ThAgPO (P4/nmm) | DFT (r2SCAN) | mass per unit volume 9.20 g cm⁻³ | formation energy ΔE$_{cp}$ relative to the most competing phases -13 meV/atom | crystal binding energy relative to isolated atoms 5.83 eV per atom
TiTa$_2$C$_3$ (P6$_3$/mmc) | DFT (r2SCAN) | mass per unit volume 11.23 g cm⁻³ | crystal binding energy relative to isolated atoms 8.01 eV per atom | density of states at the Fermi level 0.27 per eV per atom
NaCr$_2$F$_6$ (C2/c) | DFT (r2SCAN) | E$_{form}$ -2.95 eV per atom
matlockite-type GdOCl | DFT (r2SCAN) | atomic volume 17.4 Å³/atom
scheelite-type LiScF$_4$ | DFT (r2SCAN) | bulk modulus 101 GPa
CaB$_2$O$_4$(II) | hybrid DFT (HSE06) | atomic volume 10.4 Å³/atom; vs experiment: volume 10.35 Å³/atom (diffraction)
UOs$_3$Si$_2$ (P6/mmm) | DFT (r2SCAN) | E$_{form}$ -0.37 eV per atom
BNI (Cmc2$_1$) | rev-vdW-DF2 | E$_{form}$ -0.88 eV per atom